Calculated properties

LDA gives rocksalt NaCl a hole mass (harmonic mean over directions) of 1.114 m_e.

BLYP predicts that cubic perovskite NaTaO₃ (remark: doubtful) has a hole mass (harmonic mean over directions) of 1.621 m_e.

r2SCAN gives Sr₃Y₂Cu₂O₅Se₂ [I4/mmm] a hole mass (harmonic mean over directions) of 1.031 m_e.

r2SCAN gives C₁₄H₈O₂ [P2₁/c] (at 1.5 GPa) (remark: doubtful) a hole mass (harmonic mean over directions) of 4.313 m_e.

vdW-DF2 gives beta-TeO₂ a hole mass (harmonic mean over directions) of 1.071 m_e.

PBEsol predicts that Ba₃SSe₂ [Immm] (+3% shear strain between [001] and [100]) has a hole mass (harmonic mean over directions) of 0.484 m_e, an energy relative to the unstrained cell of 3.941 meV/atom and a shear stress of 1.236 GPa.

r²SCAN+D3(BJ) gives C₄H₈N₁₀O₈ [P-1] (at 2 GPa) (remark: doubtful) a hole mass (harmonic mean over directions) of 4.175 m_e.

TASK gives LiCdInSe₃ [Cm] (+1% biaxial strain in the (010) plane) (remark: doubtful) a hole mass (harmonic mean over directions) of 0.612 m_e.

MS2 predicts that Ba₂TlPCl₂ [P-6m2] (+3% biaxial strain in the (0001) plane) (remark: doubtful) has a hole mass (harmonic mean over directions) of 3.168 m_e.

r2SCAN predicts that monoclinic SrAl₂O₄ (-1% biaxial strain in the (100) plane) (remark: doubtful) has a hole mass (harmonic mean over directions) of 5.281 m_e.

r2SCAN gives Mg₂Cd₃Se₄Te [Imm2] (remark: doubtful) a hole mass (harmonic mean over directions) of 0.417 m_e.

PBEsol predicts that chalcopyrite CdSiP₂ (-0.8% uniaxial strain along [110]) has a hole mass (harmonic mean over directions) of 0.265 m_e, an energy relative to the unstrained cell of 0.442 meV/atom and a uniaxial stress, positive in tension of -0.849 GPa. In experiments on unstrained CdSiP2 (chalcopyrite, I-42d), the hole mass is 0.7 m_e.

r²SCAN+rVV10 gives C4H6N6Se3 [C2/c] a hole mass (harmonic mean over directions) of 1.997 m_e.

PBEsol gives SrYLuF₈ [C2/m] (remark: doubtful) a hole mass (harmonic mean over directions) of 6.082 m_e.

HSE06 gives Cd₄GeSiO₈ [P2/m] (+0.8% biaxial strain in the (010) plane) (remark: doubtful: two programs disagree under PBEsol) a hole mass (harmonic mean over directions) of 1.822 m_e.

EV93 gives InGa₃Sb₃As [R3m] (remark: doubtful: the gap is so narrow that the bands may be inverted) a hole mass (harmonic mean over directions) of 0.056 m_e.

r²SCAN+D3(BJ) predicts that CSe₂ [P4₂/mnm] (remark: doubtful) has a hole mass (harmonic mean over directions) of 1.776 m_e.

rev-vdW-DF2 gives WSe2 [P-6m2] (at 1.5 GPa) a hole mass (harmonic mean over directions) of 0.931 m_e. Measurements on WSe2 (single layer, P63/mmc) find a hole mass of 0.54 m_e (monolayer, film, ARPES).

rVV10 gives CH₃SiNO [Pnma] a hole mass (harmonic mean over directions) of 2.501 m_e.

HSE06+D3(BJ) predicts that C₆H₃Cl₂NO₂ [P2₁/m] (remark: doubtful) has a hole mass (harmonic mean over directions) of 4.331 m_e.

LDA predicts that Y₂SO₆ [I-42m] has a hole mass (harmonic mean over directions) of 2.552 m_e.

r2SCAN predicts that Cu₃NbSeTe₃ [R3m] has a hole mass (harmonic mean over directions) of 0.414 m_e, a shear modulus (Hill average) of 23.68 GPa, a Young's modulus (Hill average) of 58.09 GPa, an elastic constant C11 of 70.58 GPa and an elastic constant C12 of 21.72 GPa.

HSE06 predicts that MgAlInPbO6 [R3] (remark: doubtful) has a hole mass (harmonic mean over directions) of 3.455 m_e.

r²SCAN+D3(BJ)-ATM predicts that Ba₂GaNbO₆ [P4/mmm] (remark: doubtful) has a hole mass (harmonic mean over directions) of 1.458 m_e.

PBEsol gives In3Al4P4As3 [R3m] (at 6 GPa) a hole mass (harmonic mean over directions) of 0.243 m_e.

r2SCAN predicts that CaNiO2 [P4/mmm] has a hole mass (harmonic mean over directions) of 1.628 m_e and a largest spin moment on one atom of 1.616 μB.

r2SCAN gives Ba₄Zr₃Se₁₀ [I4/mmm] a hole mass (harmonic mean over directions) of 0.674 m_e.

N12 predicts that C2H4N2NiO4 [P21/c] (remark: not the ground state) has a hole mass (harmonic mean over directions) of 5.851 m_e and a largest spin moment on one atom of 1.513 μB.

SCAN predicts that InLiO₂ [P6₃/mmc] (on the lattice of YLiO2) (remark: doubtful) has a hole mass (harmonic mean over directions) of 2.042 m_e.

r2SCAN predicts that BaSrGa₂F₁₀ [Imm2] (remark: doubtful) has a hole mass (harmonic mean over directions) of 4.181 m_e.

rVV10 gives N [P4₂/mnm] (at 4 GPa) a hole mass (harmonic mean over directions) of 3.397 m_e.

vdW-DF-cx predicts that Sc₂In₂Al₃N₇ [Cm] (remark: doubtful) has a hole mass (harmonic mean over directions) of 0.527 m_e.